Simulation summary

Task: estimate the DFT-PBEsol result for CsCeCdSe3 in Cmcm.
Answer: lattice constant a 4.357 Å, lattice constant b 15.765 Å and lattice constant c 11.251 Å
In the lab, it shows a = 4.388, b = 15.758, c = 11.424 Å (153 K, diffraction, on the paper's own axes).